Computed values

rhombohedral Bi₃O₆Y (No. 148), (11-20)-oriented surface by r2SCAN meta-GGA → surface formation energy 0.3 J/m²
tetragonal HoNbO₆Sr₂ (No. 87) by HSE06 hybrid DFT (remark: 4f levels left out) → calculated electronic band gap 4.9 eV
Sc3Pt2In3 (P-62m), (10-10) surface by r2SCAN meta-GGA → surface formation energy 1.3 J/m²
ZrNb4 (C2/m) by r2SCAN, from the optical spectrum → intraband plasma frequency 6.13 eV
AlSiCN (P3m1), element: C by GIPAW in r2SCAN-L, on the structure from r2SCAN → site-averaged ¹³C isotropic shift 35.4 ppm, largest span of ¹³C's shielding 38.5 ppm
Y2CoAl8 (P4/mmm), wavelength: 633, thickness: 10 by r2SCAN meta-GGA → plasma energy (minimum over polarisation directions) 2.73 eV, intermediate principal plasma energy normalized to the largest 1, reflectivity R(λ = 633 nm) 55 %, plasmonic figure of merit −ε′/ε″ at 633 nm 0.00, CIELAB L* 79, a* (CIE 1976 L*a*b*) -1
delafossite CuGaO2 (R-3m) by r2SCAN+U → 4-phonon to total scattering rate ratio τ_4ph⁻¹/τ_tot⁻¹ for heat-carrying modes (phonon BTE, r2SCAN+U, 300 K) 14.0 %
VPt3 (Pm-3m) by r2SCAN meta-GGA → ΔEf -0.5 eV/atom [measured: VPt3 (I4/mmm): formation enthalpy -110 kJ/mol (direct synthesis calorimetry at 1473 K)]